Task: estimate the r²SCAN result for a 2D sheet of 1T-tantalum disulphide (2 monolayers).
Answer: workfunction 5.14 eV
In the lab, TaS2 (P-3m1) shows a work function of 5.2 eV.

Task: estimate the PBE result for Au2P3 in C2/m.
Answer: unit cell dimension a 5.947 Å, lattice parameter b 14.64 Å and lattice constant c 4.774 Å
As measured, it has a = 5.863, b = 14.439, c = 4.674 Å (X-ray diffraction, on the paper's own axes).

Task: estimate the r²SCAN+D3(BJ) result for a 2D sheet of tungsten(IV) telluride (WTe2) in Pmn21 (2 monolayers).
Answer: workfunction 4.62 eV
Measurements on WTe2 (Pmn21) find a work function of 4.9 eV ((001) face, laser ARPES).

Task: estimate the PBE result for the (001) facet of YIn2N3 in Immm (film 5.0 angstroms in thickness).
Answer: workfunction 4.89 eV

Task: estimate the HSE06@PBE result for MgZnTe2 in Pmc21.
Answer: calculated minimum direct band gap 2.314 eV

Q: What does PBEsol give for the (110) facet of TiNbGe4 in F222 (film 6.5 angstroms in thickness)?
A: The workfunction is 4.44 eV.

Task: estimate the PBE result for a neutral phosphorus-on-nitrogen antisite (P(N)) in In3NPAs in P3m1 (24-atom simulation cell).
Answer: density of electronic states g(E) within roughly 0.4 eV on either side of the Fermi level 0.104 states/eV per atom

Q: What does PBEsol give for Zr substituting for Ta in Ta in Im-3m (12.5% Zr)?
A: The unit cell dimension a is 3.307 Å, the average distance from the dopant site to its 8 nearest neighbors is 2.864 Å and the relative variation of the volume per atom is 2.310 %.

Task: estimate the LDA result for Hf3Ru3BiP2 in P-6.
Answer: formation enthalpy -0.77 eV per atom

Q: What does PBE+D3(BJ) give for beta-gallium monosulfide in P63/mmc?
A: The unit cell dimension a is 3.591 Å and the lattice constant c is 15.45 Å.
Measurements on it find a = 3.585, c = 15.5 Å (hP8).

Task: estimate the rVV10 result for a 2D sheet of MgSn5O6 in Pmm2 (1 ML) (remark: doubtful: it relaxed to a cell whose proportions differ from the given one's by over 8%).
Answer: hole conductivity effective mass (directional harmonic mean) 5.661 m_e

Q: What does PBEsol give for the (110) facet of MnNi2Al in Fm-3m (film 6.1 angstroms in thickness)?
A: The γ_surf is 2.02 J/m^2.

Task: estimate the PBEsol result for the (11-20) facet of NbSiC2 in R3m (film 4.8 angstroms in thickness).
Answer: mean nearest-neighbour (NN) spacing 1.885 Å, film thickness t from the outermost nuclear positions 3.328 Å and minimum distance between any two atoms 1.816 Å

Task: estimate the WC result for the (110) surface of AgCuZn2 in P4/mmm (8.5 Å film).
Answer: workfunction 4.54 eV

Task: estimate the r²SCAN result for orthorhombic dicalcium germanide.
Answer: volume per atom 27.9 Å^3/atom
As measured, Ca2Ge (P63mc) has a volume of 31.39 Å³/atom (diffraction).

Q: What does vdW-DF-cx give for the (001) facet of C54-titanium disilicide (film 4.2 angstroms in thickness)?
A: The density of electronic states g(E) within roughly 0.2 eV on either side of the Fermi level is 0.792 states/eV per atom.